First-principles data

Q: What does HSE give for F₇GaRbSc in Amm2 (ε = +2.4% along [001], all other strain components zero)?
A: The theoretical smallest direct gap is 6.977 eV, the energy relative to the unstrained cell is 1.926 meV/atom and the uniaxial stress, positive in tension is 2.335 GPa.

Q: What does HSE give for Be₃Cd₃Se₂Te₄ in Cm?
A: The theoretical smallest direct gap is 2.168 eV.

Task: estimate the GW (G0W0@HSE06) result for AlInO₃ in R3c ((101̄0) in-plane biaxial strain of -3%).
Answer: theoretical smallest direct gap 4.883 eV

Q: What does LDA give for InMnSi in Pnma (remark: doubtful: the gap is so narrow that the bands may be crossed or inverted)?
A: The theoretical smallest direct gap is 0.263 eV.

Task: estimate the r²SCAN result for Mg2Zn3S2Se3 in Imm2 (-1% biaxial strain in the (010) plane).
Answer: theoretical smallest direct gap 2.525 eV

Q: What does HSE06@PBE give for Cd₂MgSe₃ in P3m1?
A: The theoretical smallest direct gap is 1.871 eV.

Task: estimate the HSE result for CuGeLiSe₃ in P1.
Answer: theoretical smallest direct gap 1.352 eV

Task: estimate the GGA-PBEsol result for Ag₂CdS₂Se₂Si in C2 (+0.8% axial strain in the [010] direction).
Answer: theoretical smallest direct gap 0.698 eV

Q: What does HSE give for Al₇As₄Sb₃ in R3?
A: The theoretical smallest direct gap is 2.388 eV and the hole mass (harmonic mean over directions) is 0.238 m_e.

Q: What does r²SCAN give for Cd₄HgSe₂Te₃ in R3m (2 GPa)?
A: The theoretical smallest direct gap is 0.393 eV.

Task: estimate the GGA-PBEsol result for Cd₂HgS₂Se in Imm2.
Answer: theoretical smallest direct gap 0.207 eV

Q: What does CAM-B3LYP give for In₄PSb₃ in I4̄2m?
A: The theoretical smallest direct gap is 2.396 eV.

Q: What does r²SCAN0 give for chalcopyrite AgAlSe₂ (+0.8% axial strain in the [110] direction)?
A: The theoretical smallest direct gap is 3.277 eV and the median energy of the optical transitions is 7.581 eV.
When unstrained AgAlSe2 (chalcopyrite, I-42d) is measured, the band gap is 2.55 eV.

Task: estimate the HSE result for Pb₃S₂Sn₃Te₄ in Pm (ε = +1% along [100], all other strain components zero).
Answer: theoretical smallest direct gap 0.367 eV

Q: What does rVV10 give for MoS₂ in P6̄m2 ((0001) in-plane biaxial strain of +1.5%)?
A: The theoretical smallest direct gap is 1.599 eV.

Task: estimate the evGW0@r²SCAN result for LiRuSiV in F4̄3m (lattice parameters set to LiTaRuSi values).
Answer: theoretical smallest direct gap 1.362 eV

Task: estimate the GGA-PBEsol result for CdMg₃Te₆Zn₂ in Cm.
Answer: theoretical smallest direct gap 1.523 eV

Q: What does LDA give for wurtzstannite CdCu₂GeS₄ ((010) in-plane biaxial strain of +1%)?
A: The theoretical smallest direct gap is 0.336 eV.
Experimentally, unstrained CdCu2GeS4 (orthorhombic, Pmn21) has a band gap of 2.05 eV.

Q: What does HSE06+D3(BJ) give for Cl₅La₂Na₂Sb in I4/mmm (0.5 GPa)?
A: The theoretical smallest direct gap is 0.397 eV.

Task: estimate the HSEsol result for BaCa₃S₄ in Cmmm.
Answer: theoretical smallest direct gap 3.115 eV

Q: What does HISS+SOC give for C₁₀H₈I₂N₂Ni in C2/c?
A: The theoretical smallest direct gap is 2.497 eV and the hole mass (harmonic mean over directions) is 2.241 m_e.

Q: What does HSE give for Al₂Rb₂SSe₃ in P1 (1 GPa)?
A: The theoretical smallest direct gap is 3.919 eV.

Task: estimate the LDA result for Mg3Zn3Se5Te in P3m1 (on the lattice of Cd3Zn3Se5Te).
Answer: theoretical smallest direct gap 0.529 eV

Task: estimate the HSE12 result for Ge₅O₁₆Si₃ in P1 (1.5 GPa).
Answer: theoretical smallest direct gap 6.751 eV

Q: What does r²SCAN give for CuF₂LiPb₂S₂ in P4̄m2 ((001) in-plane biaxial strain of -2.4%)?
A: The theoretical smallest direct gap is 1.673 eV.

Q: What does r²SCAN give for tetragonal S₂Si in I4̄2d (3 GPa)?
A: The theoretical smallest direct gap is 3.204 eV.

Task: estimate the PBE0 result for Cd5HgS5Te in P3m1 (at 8 GPa) (remark: doubtful: the result may owe much to the strain of another method's geometry).
Answer: theoretical smallest direct gap 1.187 eV

Task: estimate the HSE result for SZn in P3m1.
Answer: theoretical smallest direct gap 3.284 eV
In the lab, SZn (cubic, F-43m) shows a band gap of 3.8 eV (single crystal).

Q: What does BLYP give for MgCd3SSe3 in P3m1 (-4.5% biaxial strain in the (0001) plane)?
A: The theoretical smallest direct gap is 0.816 eV.

Task: estimate the PBEsol0 result for BeCd₂Mg₃Se₆ in P3m1.
Answer: theoretical smallest direct gap 2.859 eV

Task: estimate the HSEsol result for CaGe₄O₉ in C2.
Answer: theoretical smallest direct gap 5.035 eV

Q: What does GGA-PBEsol give for AlLiSe₂ in I4̄2d?
A: The theoretical smallest direct gap is 2.901 eV.
Measurements on AlLiSe2 (Pna21) find a band gap of 3.6 eV (powder, optical band gap).